Computed values

Compound  Space group  Case  measured  Theory  Remark  Result
CdHgMg2Se4  Pmm2  -  -  DFT-PBE  without LO-TO splitting  highest zone-center phonon frequency 268 cm⁻¹
HfGeO4  R-3m  -  -  LAK  -  hole mass (harmonic mean over directions) 0.978 m_e
Ni3Sb  Pmmn  -  -  DFT-PBE  -  longest distance from Ni to its first shell of neighbours 2.701 Å
Hf2ZrO6  P-3m1  at a pressure of 5 GPa  -  DFT-PBEsol  -  volume 10.5 Å³ per atom
Na2SiO3  Cmc21  -  -  GLLB-SC  doubtful  hole mass (harmonic mean over directions) 3.491 m_e
cubic WO3  -  (001) biaxial strain, ε = +0.8%  -  DFT-PBEsol  -  lowest optical phonon at the zone centre (negative if imaginary) -295.2 cm⁻¹
ordered AlAs0.5Sb0.5  R3m  [0001]–[1-100] shear strain: +2.4%  -  PET-OMat-S (machine-learned potential)  -  energy relative to the unstrained cell 1.318 meV/atom; shear stress 0.660 GPa
Ba2ZnMoO6  Fm-3m  at 16 GPa  -  DFT-PBE  -  mean electronic relative permittivity 5.379; long-wavelength refractive index (mean over directions) 2.319; birefringence (extraordinary less ordinary index) 0.000
TaMo3S6Se2  Imm2  -2% uniaxial strain along [100]  -  PBE+D3(BJ)  doubtful  density of states within about 0.4 eV of the Fermi level 0.248 states/eV per atom
ZnCdSeTe  P3m1  -  -  DFT-PBEsol  -  shear modulus (Hill average) 18.69 GPa; Young's modulus (Hill average) 49.98 GPa; elastic constant C11 77.68 GPa; elastic constant C12 40.32 GPa; elastic constant C13 32.81 GPa
rutile TiO2  P42/mnm  -  band gap 3.03 eV (rutile)  HSEsol  -  calculated band gap 3.27 eV
Ag3BiS3  R3c  -  -  DFT (r2SCAN)  -  mean electron effective mass 0.44 electron masses